Calculated properties

Within r²SCAN, Na2PaPuS4 in P2/m is found to have a magnetic moment of 0.88 μB/atom.
Ba3CuPtO6 in C2/c was studied in r2SCAN+U, where its magnetic moment equals 0.00 μB/atom.
Within r²SCAN, SrLa2YCo in P4/mmm is found to have a magnetic moment of 0.00 μB/atom.
Within r²SCAN, V2RhIr5 in Amm2 is found to have a magnetic moment of 0.00 μB/atom.
Within r²SCAN, Nb2V2GeSi in P4mm is found to have a magnetic moment of 0.00 μB/atom.
Within r²SCAN, AgBiPdF6 in P42nm is found to have a magnetic moment of 0.00 μB/atom.
CoPtAl2 in P4/mmm was studied in r²SCAN, where its magnetic moment equals 0.22 μB/atom.
Tl3MnSn2Te6 in C2/m was studied in r2SCAN+rVV10, where its magnetic moment equals 0.33 μB/atom.
ZrCrP in Pnma was studied in r²SCAN, where its magnetic moment equals 0.00 μB/atom.
Within r²SCAN, Na8VAs4 in Fd-3m is found to have a magnetic moment of 0.08 μB/atom.
Within r²SCAN, CaZrMn4Si4 in P4/mmm is found to have a magnetic moment of 0.00 μB/atom.
Ti6Ga3Al in P21/m was studied in r²SCAN, where its magnetic moment equals 0.01 μB/atom.
Ba2ThRuO6 in C2/m was studied in r²SCAN, where its magnetic moment equals 0.00 μB/atom.
Ba2TiRuO6 in Fm-3m was studied in r²SCAN, where its magnetic moment equals 0.20 μB/atom.
Mn3Cr9S16 in R3m was studied in r²SCAN, where its magnetic moment equals 1.18 μB/atom.
Sr5Fe3W2O15 in I4/m was studied in r2SCAN+U, where its magnetic moment equals 0.36 μB/atom.
NiTi4O4(PO4)4 in P21/c was studied in r2SCAN+U, where its magnetic moment equals 0.14 μB/atom.
Ta5Se8 in C2/m was studied in r²SCAN, where its magnetic moment equals 0.00 μB/atom.
Within r²SCAN, FeSiB in C2/m is found to have a magnetic moment of 0.00 μB/atom.
Within r²SCAN, K4CaPu3O12 in Im-3m is found to have a magnetic moment of 0.30 μB/atom.
Within r2SCAN+rVV10, GeMoTe6 in C2/m is found to have a magnetic moment of 0.13 μB/atom.
Within r²SCAN, HfTaCo4 in F-43m is found to have a magnetic moment of 0.80 μB/atom.
Y2HfFe9 in R-3m was studied in r²SCAN, where its magnetic moment equals 1.59 μB/atom.
Within r²SCAN, LiBa3Tc2O9 in P-3m1 is found to have a magnetic moment of 0.00 μB/atom.
Within r²SCAN, Cs2AgZnF6 in I4/mmm is found to have a magnetic moment of 0.00 μB/atom.
Within r²SCAN, Ba2CeRhO6 in Fm-3m is found to have a magnetic moment of 0.10 μB/atom.
La10Al5Br4 in I4/mcm was studied in r2SCAN+rVV10, where its magnetic moment equals 0.00 μB/atom.
Ce6PSe3S2 in C2/m was studied in r²SCAN, where its magnetic moment equals 0.00 μB/atom.
Within r²SCAN, FeNi2 in I41/amd is found to have a magnetic moment of 1.48 μB/atom. When FeNi2 (alloy, Fm-3m) is measured, the saturation moment per atom is 1.444 μB (2 K, SQUID).
Within r²SCAN, Ti3VGa2 in Cmmm is found to have a magnetic moment of 0.10 μB/atom.
LiNp2F8 in C2/m was studied in r²SCAN, where its magnetic moment equals 0.64 μB/atom.
Within r2SCAN+rVV10, CuAmBr6 in C2/m is found to have a magnetic moment of 0.50 μB/atom.